Calculated properties

formula	symmetry	system	observed	method	remark	result
ordered MgSi0.5Ge0.5O3	R3, No. 146	-	-	revPBE+D3	-	calculated band gap 4.54 eV
(001) rock-salt YN surface	-	9.7 Å film	bulk YN (Fm-3m): smallest direct gap = 1.45 eV (powder, optical absorption edge)	r²SCAN	-	calculated smallest direct gap 0.686 eV
ScAlO3	R3c	-	-	HSE	-	calculated band gap 6.66 eV
(11-20) Ga2AlP3 surface	P3m1, No. 156	7.7 Å film	-	HSE06@PBE	-	calculated smallest direct gap 2.283 eV
(010) Rh2O3(II)-type In2O3 surface	-	8.4 Å film	In2O3 (Ia-3): electron affinity = 4.5 eV	HSE06@PBE	-	electron affinity 6.12 eV
WTi3O8	Cmmm, No. 65	neutral oxygen vacancy (V_O) (site 1 of 3), 24-atom cell	-	GGA-PBE	-	mean outward shift of the defect site's first shell of neighbours 0.323 Å; largest shift of a host atom 0.405 Å
ordered ZrTe0.25S0.75Se	-	freestanding sheet	-	HSE	doubtful	electron affinity 5.00 eV
ordered In0.5Ga0.5Se	P-3m1, No. 164	lead substitutional on indium (Pb_In), under -1.2% of biaxial strain in the (0001) plane, 25% Pb	-	PBE+D3(BJ)	-	mean distance from the doped site to its 4 nearest neighbours 2.877 Å; change in volume per atom 0.307 %